Computed values

* Ba6Na2CdIn3 [Immm]: HSE06 hybrid DFT density of states N(E) averaged over approximately E_F ± 0.4 eV 0.760 states/eV per atom
* Ag2CO3 [P21/m], at 8 GPa: HSEsol calculated E_g 1.89 eV [measured: Ag2CO3 (monoclinic, P21/m) at ambient pressure: band gap 2.36 eV (powder, UV-vis diffuse reflectance)]
* CuF3 [C2/m], -1.6% biaxial strain in the (001) plane: r2SCAN+D3(BJ) volume 11.8 A^3/atom
* WRu [No. 146]: PET-MAD-S 1.6 (machine-learned potential) volume 15.0 A^3/atom
* YMnPb [No. 194]: DFT (PBEsol) speed of sound (shear waves, polycrystal) 2.123 km/s, θ_D^el 251.1 K
* CdZn3SeS3 [No. 38]: r2SCAN meta-GGA formation energy -0.88 eV/atom
* Ca2ZnTe2S [Immm]: DFT (PBEsol) bulk elastic modulus 47 GPa
* TiO2 [No. 33], +1% [010] uniaxial strain: DFT (PBEsol) static dielectric constant ε_0 7.2 [measured: unstrained TiO2 (rutile, P42/mnm): static permittivity 90 (microwave substrate)]